First-principles data

Calculations on neutral v_Ag in K2Ag2GeSe4 [No. 70] with r2SCAN+rVV10 yield a change of the net moment by a vacancy of 0.00 μB.
With optB86b-vdW, we obtain for As2SeS2 [No. 166] a magnetic moment of 0.00 μB per atom.
With r2SCAN, we obtain for the (10-10) surface of Zr5Sn3C [P63/mcm] a work function of 4.29 eV.
Calculations on spinel MgRh2O4 with r2SCAN yield a volume of 11.1 Å³ per atom. As measured, it has a volume of 11.08 Å³/atom (diffraction).
Calculations on La2Pd2Ga [No. 71] with r2SCAN yield a volume of 23.0 Å³ per atom.
With r2SCAN+U, we obtain for Mg7RhMo16O32 [No. 121] a formation energy of -2.15 eV per atom.
With r2SCAN, we obtain for SmPt3B [No. 99] a bulk modulus of 191 GPa.
Calculations on ZrCo4Al [F-43m] (no spin) with r2SCAN yield a volume of 12.4 Å³ per atom.
Calculations on WMoB [Fmmm] with r2SCAN yield a volume of 12.2 Å³ per atom.
Calculations on Tl2SnO3 [No. 62] with r2SCAN yield a volume of 17.5 Å³ per atom.
Calculations on the (10-14) facet of ZrCo3Ga2 [No. 164] with r2SCAN (remark: on (10−14), O next to Zr, H to Co and Zr) yield a barrier to splitting adsorbed H2O in r2SCAN of 0.42 eV, an energy of H2O's fragments side by side in r2SCAN of -2.10 eV and a transition-state energy for splitting H2O in r2SCAN of -0.548 eV.
With r2SCAN, we obtain for the (10-11) facet of Mo2Ga2C [No. 194] a surface energy of 1.75 J/m².
Calculations on the (110) surface of NaNd5Se8 [I-4] (another cut) with r2SCAN+rVV10 yield a surface energy of 0.77 J/m².
Calculations on HfTaPd6 [No. 194] with r2SCAN yield a volume of 15.5 Å³ per atom.
With r2SCAN, we obtain for Sc5Ag3 [No. 123] (remark: the magnetic order is undecided) a largest atomic moment of 0.44 μB, a magnetisation of 0.00 T, a size of the spin polarisation at Fermi level of 0.00 % and a lead of parallel spins over the best other order of -3 meV per magnetic atom.
With HSE06, we obtain for Al4CO4 [No. 36] a calculated band gap of 5.20 eV.
With HSE06, we obtain for K2UTeO7 [P21/c] a calculated band gap of 3.97 eV.
Calculations on Ag2HgSiSe4 [No. 121] with HSE06 yield a calculated least direct gap of 0.96 eV and a calculated band gap with spin-orbit coupling of 0.88 eV.
Calculations on Ni3Sn-type LaAl3 [P63/mmc] with r2SCAN yield a bulk modulus of 65 GPa. In the lab, it shows a bulk modulus of 63 GPa (high-pressure equation of state).
Calculations on ordered MgSe0.2S0.8 [No. 166] with a calculation of effective masses (r2SCAN on HSE06's structure, without spin-orbit coupling) yield a distance from the electrons' edge to the other spin's of 0.00 eV, an electrons' distance to the next band at their edge of 1.14 eV, a holes' least distance to the next band, among the states near their edge of 0.00 eV, a hole mass in the lightest direction of 0.74 mₑ, a distance from the holes' edge to the other spin's of 0.00 eV and a holes' distance to the next band at their edge of 0.00 eV.
Calculations on Tl4Bi [No. 166] with r2SCAN yield a volume of 30.7 Å³ per atom.
Calculations on the (112) facet of TaRh [No. 123] with PBEsol yield a surface energy of 2.82 J/m².
Calculations on the (0001) facet of Sr2PdZn [No. 160] with r2SCAN+rVV10 yield a surface energy of 0.36 J/m².
With r2SCAN, we obtain for Mg3In2Se6 [No. 146] a bulk modulus of 33 GPa.